crystal & space group & system & functional & remark & result & expt. \\
\hline
HfSiC$_{2}$ & No. 156 & -0.5% biaxial strain in the (11-20) plane & optB88-vdW & doubtful & hole effective mass m$_{h}$* harmonically averaged over directions 0.857 m_e & - \\
WC-type MoN & P-6m2 & -2% uniaxial strain along [1-100] & PBE & - & atomic volume 10 Å3/atom & unstrained MoN (P63mc): volume 10.01 Å³/atom (diffraction) \\
wurtzite InP & P63mc & - & PW91 & - & theoretical band gap 0.5 eV & InP (P63mc): band gap 1.42 eV (nanostructure, 300 K, photoluminescence) \\
WMo3SSe7 & - & sheet, -1% biaxial strain in its plane & PBE+SOC & doubtful & electron affinity 3.9 eV & - \\
BiCuSCl$_{2}$ & No. 63 & -1% uniaxial strain along [100] & PBE+D3(BJ) & - & atomic volume 21 Å3/atom & unstrained BiCuSCl2 (Cmcm): volume 21.81 Å³/atom (diffraction) \\
AgInFe$_{2}$Te$_{4}$ (silver indium iron telluride) & No. 121 & +1.5% biaxial strain in the (001) plane, other dimensions held & PBEsol & - & magnetization M 0.0 Bohr magnetons per atom & - \\
Pr-Hg compound PrHg$_{2}$ & No. 191 & +2.4% shear strain between [1-100] and [0001] & PBE & not the ground state & magnetization M 0.9 Bohr magnetons per atom & - \\
AlB$_{3}$N$_{4}$ & No. 44 & - & r2SCAN & - & theoretical band gap 3.5 eV & - \\